With MACE-MPA-0 (machine-learned potential), we obtain for EuSrTi₂O₆ (P4/mmm, No. 123) a formation energy of -3.29 eV per atom.
With PBEsol, we obtain for ordered Sr₀.₅Ca₀.₅SnO₃ (P4/mmm, No. 123) a formation energy of -2.23 eV per atom.
With PBE, we obtain for ordered AgTa₀.₅Nb₀.₅O₃ (R3, No. 146) a formation energy of -1.94 eV per atom.
With r2SCAN, we obtain for Nb₂TaN₃ (P6̄m2, No. 187) a formation energy of -1.37 eV per atom.
With SevenNet-0 (machine-learned potential), we obtain for Au₂ScGaO₄ (P3̄m1, No. 164) a formation energy of -1.71 eV per atom.
Calculations on Hf₄Zr₂C₃N₃ (Cm, No. 8) with PBE yield a formation energy of -1.38 eV per atom.
With WC, we obtain for KNi₂PBr (I4mm, No. 107) a formation energy of -0.51 eV per atom.
Calculations on SiSI₂ (C2/m, No. 12) with PET-OMAD-S (machine-learned potential) (remark: doubtful: it includes the strain energy of another functional's geometry) yield a formation energy of -0.09 eV per atom.
Calculations on BaSnZr₂O₆ (Amm2, No. 38) with MACE-MPA-0 (machine-learned potential) yield a formation energy of -2.96 eV per atom.
With PBEsol, we obtain for NiAsTe (Immm, No. 71) a formation energy of -0.04 eV per atom.
Calculations on RhCo₅Al₆ (P4/mmm, No. 123) with MACE-MPA-0 (machine-learned potential) yield a formation energy of -0.68 eV per atom.
With PET-MAD-S 1.6 (machine-learned potential), we obtain for ordered Ga₀.₇₅Al₀.₂₅Sb₀.₅As₀.₅ (Cm, No. 8) a formation energy of -0.32 eV per atom.
Calculations on ordered Ba₀.₅Ca₀.₅HfO₃ (P4/mmm, No. 123) with revPBE (remark: doubtful: it includes the strain energy of another functional's geometry) yield a formation energy of -3.24 eV per atom.
With MACE-MPA-0 (machine-learned potential), we obtain for VNbN₂ (P3̄m1, No. 164) a formation energy of -0.91 eV per atom.
With PBE, we obtain for PdNi₇Ge₇Si (Pm, No. 6) a formation energy of -0.34 eV per atom.
With LDA, we obtain for C15 ThIr₂ a formation energy of -0.82 eV per atom. Experimentally, ThIr2 (Fd-3m) has a formation enthalpy of -234 kJ/mol (high-temperature direct synthesis calorimetry).
With r2SCAN+rVV10, we obtain for NaTiO₃ (P4mm, No. 99) a formation energy of -2.42 eV per atom.
Calculations on Mo3ReS8 (Imm2) with r2SCAN+D3(BJ) yield a formation energy of -0.89 eV per atom.
Calculations on ScSbSe₂Te (R3m, No. 160) with LDA yield a formation energy of -0.86 eV per atom.
Calculations on ordered Mg₀.₂₅Zn₀.₇₅O (Cm, No. 8) with PBE yield a formation energy of -1.75 eV per atom.
Calculations on WCr₇ (P2/m, No. 10) with PET-OMat-S (machine-learned potential) yield a formation energy of 0.06 eV per atom.
With rVV10, we obtain for Pb₂TiSnO₆ (P4mm, No. 99) a formation energy of -2.02 eV per atom.
With SevenNet-l3i5 (machine-learned potential), we obtain for KScIrO₄ (I4mm, No. 107) a formation energy of -1.60 eV per atom.
With PBEsol, we obtain for NaCuGa₂O₄ (P6̄m2, No. 187) a formation energy of -1.49 eV per atom.